CuAu-type NbIr / PBEsol (remark: without LO-TO splitting) / ω_max(Γ) 209 cm⁻¹
cubic SrCl2, (001) in-plane biaxial strain of +2% / HSE06@PBE / theoretical min. direct gap 6.720 eV [experiment: unstrained SrCl2 (Fm-3m): band gap = 7.5 eV (Cl K and L2)]
NbVC [P3m1] / PBEsol / lowest zone-center optical phonon frequency (negative if imaginary) 183.2 cm⁻¹
2H delafossite AgAlO2 / HSE03 / theoretical energy gap 2.7 eV [experiment: AgAlO2 (β, cristobalite type): band gap = 2.95 eV]
ZnTiO3 [R-3], using the CdTiO3 cell parameters / optB88-vdW / theoretical energy gap 3.0 eV [experiment: unstrained ZnTiO3 (R-3): band gap = 3.1 eV]
AgCuAl [P3m1] / r2SCAN / direction-averaged ρλ 9.063 10⁻¹⁶ Ω m² / ρλ figure of merit for basal-plane transport 8.997 10⁻¹⁶ Ω m² / ρ_0λ along c 9.198 10⁻¹⁶ Ω m² / ν_VRH 0.352 / polycrystalline longitudinal elastic wave velocity v_l 4.745 km/s / shear sound speed (polycrystalline) 2.268 km/s
delafossite CuRhO2 [R-3m] / PBEsol / hole effective mass (harmonic mean over directions) 1.946 m₀
AlNbC [R3m] / r2SCAN / ρλ figure of merit for basal-plane transport 18.45 10⁻¹⁶ Ω m² / ρ_0λ along c 28.24 10⁻¹⁶ Ω m²
Pt, (001) in-plane biaxial strain of -3% / EAM (force field) / V/N 15 A^3/atom [experiment: unstrained Pt (Fm-3m): volume = 15.09 Å³/atom (diffraction)]
fluorite-type SrF2 / LDA / theoretical energy gap 6.9 eV
CrB-type BaPb [Cmcm] / PBEsol (remark: doubtful) / mean Fermi speed 3.689 10⁵ m/s
chalcopyrite LiGaTe2, P = 2 GPa / PBEsol / theoretical min. direct gap 1.912 eV [experiment: LiGaTe2 (chalcopyrite, I-42d) at ambient pressure: band gap = 2.31 eV]
B1 PbTe / PBEsol / V/N 33 A^3/atom [experiment: volume = 33.36 Å³/atom (120 K, diffraction)]
Ag [Fm-3m] / LDA / V/N 16 A^3/atom [experiment: volume = 17.05 Å³/atom (293 K, diffraction)]
CsCl-type RhY / LDA / Hill shear modulus 38.19 GPa / Young's modulus E in the Hill approximation 104.5 GPa / C11 175.9 GPa / C12 109.3 GPa / C44 41.87 GPa / ν_VRH 0.368
TiTaN2 [P-3m1] / MACE-MPA-0 (machine-learned potential) / C44 105.1 GPa / ν_VRH 0.299 / polycrystalline longitudinal elastic wave velocity v_l 7.071 km/s / shear sound speed (polycrystalline) 3.787 km/s / Debye temperature derived from elastic moduli 577.0 K